| Formula | Symmetry | Case | Functional | Remark | Result | measured |
|---|---|---|---|---|---|---|
| NbMoSSe3 | P3m1 | - | r2SCAN+D3(BJ) | without LO-TO splitting | highest Γ-point phonon frequency 385 cm⁻¹ | - |
| Hg₃Mg₃ZnSe₇ | R3 | - | HSE | - | highest Gamma-point phonon wavenumber of the calculated cell 282.7 cm⁻¹; formation energy referenced to the R3 phases of Hg₃Zn₄Se₇ and Hg₃Mg₄Se₇ 1.545 meV/atom | - |
| CsTlIn₂Br₄ | P2/m | - | r²SCAN | doubtful | harmonic mean of the directional hole effective masses 1.290 mₑ | - |
| fluorite-type BaBr₂ | - | - | HSE | - | a 7.723 Å; mass density 4.284 g cm⁻³; average nearest-neighbor distance 3.344 Å | BaBr2 (Pnma): density 4.78 g/cm³ (298 K) |
| CaCu₄P₂ | R3̄m | - | GGA-PBEsol | - | N(E) within ~0.2 eV of EF 0.213 states/eV per atom | - |
| La₂Hf₂O₇ | C2/m | - | r²SCAN | - | average volume per atom 18 Å3/atom | - |
| Be₂Zn₃S₄Se | I4̄m2 | strained +2.4% in shear between [100] and [001] | GW (G₀W₀@r2SCAN) | - | calculated bandgap 4.2 eV | - |
| NbGa | Cmcm | (010)-plane biaxial strain: -1.5%, cell clamped out of plane | rSCAN | doubtful: the average over energy may be far from the value at the Fermi level itself, and can even change the other way | N(E) within ~0.2 eV of EF 0.238 states/eV per atom | - |
| LaZrNO₂ | I2₁2₁2₁ | - | DFT-LDA | - | calculated bandgap 2.1 eV | LaZrNO2 (Pnma): band gap 2.8 eV |
| VCr2S6 | P-31m | - | r2SCAN+rVV10 | - | net spin moment 0.6 μB per atom | - |
| InSn | P4/mmm | at a pressure of 2 GPa | optB88-vdW | - | average volume per atom 28 Å3/atom | - |
| Li₆As₂O₆SeS | R3 | - | MACE-MPA-0 (machine-learned potential) | doubtful: it relaxed to a cell whose proportions differ from the given one's by over 8% | enthalpy of formation -1.3 eV per atom | - |
| Sr₂PtZn | Amm2 | - | HSE | - | enthalpy of formation -0.6 eV per atom | - |
| Be2HgZnS4 | Cm | on the lattice of Be2HgZnSe4 | HSE | - | lowest ω_opt(Γ) (< 0 if imaginary) 45.64 cm⁻¹ | - |
| ZnAlSbTe | R3m | uniaxial [11̄00] strain of -2% | HSE | - | calculated bandgap 1.9 eV | - |
| Ti₃Ag | Pm3̄n | -2% isotropic strain within the (001) plane | HSE | - | N(E) within ~0.2 eV of EF 0.681 states/eV per atom; E(ε) − E(0) 9.590 meV/atom; average in-plane stress (tensile positive) -5.234 GPa | - |
| MoNi₂Si₂ | P4/mbm | - | HSE | - | calculated bandgap 0.0 eV | - |
| V | Pm3̄n | - | r²SCAN | - | mass density 6.260 g cm⁻³; average nearest-neighbor distance 2.452 Å; a 4.764 Å; average distance between V and its 12 nearest neighbours 2.723 Å | V (Im-3m): density 6.1 g/cm³ (293 K) |
| SnTl₂Se₂O₈ | R3̄m | - | r²SCAN | - | average electron effective mass 0.63 mₑ | - |
| V₄WCr | P4/mmm | - | SevenNet-l3i5 (machine-learned potential) | - | average volume per atom 13 Å3/atom | - |
| Mg₄PdIn | I422 | - | HSE | - | enthalpy of formation -0.3 eV per atom | - |
| Zr₃GaN | Cmcm | - | GGA-PBEsol | - | average volume per atom 17 Å3/atom | - |
| MnCr₂S₄ | P1̄ | - | vdW-DF2 | - | largest local magnetic moment (spin contribution) 3.718 μ_B | MnCr2S4 (Fd-3m): ordered moment 4.7 μB (for Mn, at 4.2 K, by neutron diffraction) |
| Mg₃Pt₆CoNi₂ | C2/m | - | r²SCAN | - | average volume per atom 14 Å3/atom | - |
| V₂Cu₅Pd | C222 | - | optB86b-vdW | not the ground state | net spin moment 0.4 μB per atom | - |
| ordered In₀.₅Ga₀.₅P₀.₅Sb₀.₅ | R3m | - | PET-MAD-S 1.6 (machine-learned potential) | - | average volume per atom 27 Å3/atom | - |
| BeZn₂Te₃ | P3m1 | at a pressure of 0.5 GPa | r²SCAN | - | lowest ω_opt(Γ) (< 0 if imaginary) 41.44 cm⁻¹ | - |
| Ba₂LuPdO₆ | Fm3̄m | - | GGA-PBEsol | - | average volume per atom 14 Å3/atom | - |
| LaZnGe | Imma | - | GGA-PBEsol | without LO-TO splitting | highest Γ-point phonon frequency 242 cm⁻¹ | - |
| In₂Sb | P6₃/mmc | at the lattice parameters of In₂Bi | HSE | - | lowest ω_opt(Γ) (< 0 if imaginary) -32.62 cm⁻¹ | - |
| Ga3BP4 | P-4m2 | - | MS0 | - | average volume per atom 18 Å3/atom | - |
| Zn₃S₂Se | P3m1 | (0001)-plane biaxial strain: +3%, cell clamped out of plane | Stillinger-Weber (force field) | - | E(ε) − E(0) 21.04 meV/atom; average in-plane stress (tensile positive) 5.167 GPa | - |